compound  symmetry  case  lab value  method  theoretical min. direct gap [eV]
monoclinic HfO2  P2_1/c  (010) facet, film 7.8 angstroms in thickness  bulk HfO2 (monoclinic, P21/c): smallest direct gap = 5.61 eV (powder, 300 K, diffuse reflectance)  HSE06@PBE  3.411